Calculated properties

crystal  space group  case  method  remark  result  observed
TaAsTe  Immm  (100) slab, 7.1 Å film  r2SCAN meta-GGA  -  mean density of states in a window of roughly ±0.2 eV centred on E_F 0.586 states/eV per atom  -
InSb2Te4  R-3m  -  HSE06+D3(BJ)  doubtful: it includes the strain energy of another functional's geometry  E_form -0.16 eV/atom  -
Ti3GaCN  P-3m1  neutral Ti vacancy (next to 3 N), 48-atom cell, from the pure elements  MS0  doubtful: it includes the strain energy of another functional's geometry  ΔE_f 3.02 eV  -
Co3NbTi2  Imma  (001) slab, 11.7 Å film  r2SCAN meta-GGA  -  computed bandgap energy 0.00 eV  -
PdK3H5  P4/mbm  neutral V_H defect (1-fold site), 36-atom cell, from the pure elements  DFT-LDA  doubtful: it includes the strain energy of another functional's geometry  ΔE_f 1.52 eV  -
NbTiC  R3m  neutral V_Ti defect (site 2 of 2), 24-atom cell  mBEEF  -  mean density of states in a window of roughly ±0.4 eV centred on E_F 0.600 states/eV per atom  -
TiNb3C2N2  I4/mmm  neutral Nb vacancy (next to 4 C and 2 N), 32-atom cell  HSE06 hybrid DFT  -  mean density of states in a window of roughly ±0.4 eV centred on E_F 0.271 states/eV per atom  -
tetragonal zircon bismuth vanadium tetraoxide  -  Zr_Bi defect, 1 in 6  r2SCAN meta-GGA  doubtful: the cell isn't fully relaxed  substitutional energy -5.06 eV  -
Al5AgTi2  P4/mmm  Fe_Al defect (next to 8 Al and 4 Ti), 1 in 20  r2SCAN meta-GGA  -  lattice parameter a 4.007 Å; cell length c 7.791 Å; average bond length at the dopant site (12 nearest neighbors) 2.778 Å; relative change in volume per atom -0.814 %  -
AuRb2Cs3Sb2  R-3m  -  BEEF-vdW  -  conduction-band effective mass 0.19 m_e  -
AlZnAu2La  I-4m2  (100) slab, 4.2 Å film  HSE06 hybrid DFT  -  mean density of states in a window of roughly ±0.2 eV centred on E_F 0.987 states/eV per atom  -
MoTi4N4  I4/m  -  PET-OMat-S (machine-learned potential)  -  volume per atom 10.5 A^3/atom  -
AgAlO2  I-42d  (110) surface, 5.2 Å film  HISS  -  computed bandgap energy 3.63 eV  bulk AgAlO2 (Pna21): band gap = 2.95 eV (powder)
Zn5Cu4Rh  P4/mmm  (110) slab, 6.3 Å film  r2SCAN meta-GGA  -  mean density of states in a window of roughly ±0.2 eV centred on E_F 0.349 states/eV per atom  -
L12 Rh3Ta  -  Ag_Ta defect, 1 in 8  DFT (PBEsol)  -  mean density of states in a window of roughly ±0.4 eV centred on E_F 0.751 states/eV per atom  -
MoZr5  P4/mmm  -  r2SCAN+SOC  doubtful: it includes the strain energy of another functional's geometry  E_form 0.05 eV/atom  -